DFT (r2SCAN) predicts that tetragonal AgPdK$_5$O$_2$ [#123] has a lattice constant a of 5.317 Å, a lattice constant c of 9.231 Å, a density of 2.811 g/cm³, a mean distance to the nearest neighbour of 2.571 Å and a mean distance from Pd to its 2 nearest neighbours of 2.059 Å. r²SCAN+SOC predicts that Zr substituting for Ti (Zr$_{\mathrm{Ti}}$) in hexagonal InTi$_2$N [#194] (1 in 16) has a density of states within about 0.4 eV of the Fermi level of 0.506 states/eV per atom. hybrid DFT (HSE06) gives a rhombohedral BiLi$_2$RbCl$_6$(11$\bar{2}$0) slab [#148] (9.9 Å film) an ionization potential of 7.8 eV. hybrid DFT (HSE06) gives the neutral Te self-interstitial (Te$_{\mathrm{i}}$) in rhombohedral Zn$_2$Cd$_5$Te$_7$ [#160] (42-atom cell) a computed widest gap near the Fermi level of 1.253 eV and a computed gap between filled and empty levels of 1.253 eV. hybrid DFT (HSE06) gives Ti3AuH3 [Pm-3n] a density of states within about 0.4 eV of the Fermi level of 0.230 states/eV per atom. DFT-PBEsol predicts that a trigonal Mo$_3$TaTi$_2$(11$\bar{2}$0) slab [#156] (4.5 Å film) has a work function of 4.6 eV. r²SCAN+rVV10 gives F substituting for O in PtCoO2 [R-3m] (1 in 14) a substitution energy of 1.2 eV. hybrid DFT (HSE06) predicts that a hexagonal ReTaSi(10$\bar{1}$0) slab [#189] (11.8 Å film) (remark: doubtful: it includes the strain energy of another functional's geometry) has a surface energy of 2.7 J/m². hybrid DFT (HSE06) gives orthorhombic ZrSSe [#62] a computed band gap of 1.5 eV. In experiments on ZrSSe (alloy, P-3m1), the band gap is 1.32 eV (optical absorption). hybrid DFT (HSE06) predicts that Ga substituting for Zn (Ga$_{\mathrm{Zn}}$) (site 1 of 2) in monoclinic ZnAs$_2$ (1 in 16) has a computed widest gap near the Fermi level of 0.882 eV and a computed gap between filled and empty levels of 0.000 eV. As measured, undoped ZnAs2 (P21/c) has a band gap of 0.92 eV. hybrid DFT (HSE06) gives a rhombohedral Al$_4$CoRh$_2$Ir(10$\bar{1}$0) slab [#166] (4.8 Å film) a computed band gap of 0.0 eV. DFT-PBEsol gives a neutral Mo-on-Nb antisite defect (Mo$_{\mathrm{Nb}}$) in cubic Mo$_5$Nb$_3$ [#229] (32-atom cell) a density of states within about 0.4 eV of the Fermi level of 0.548 states/eV per atom.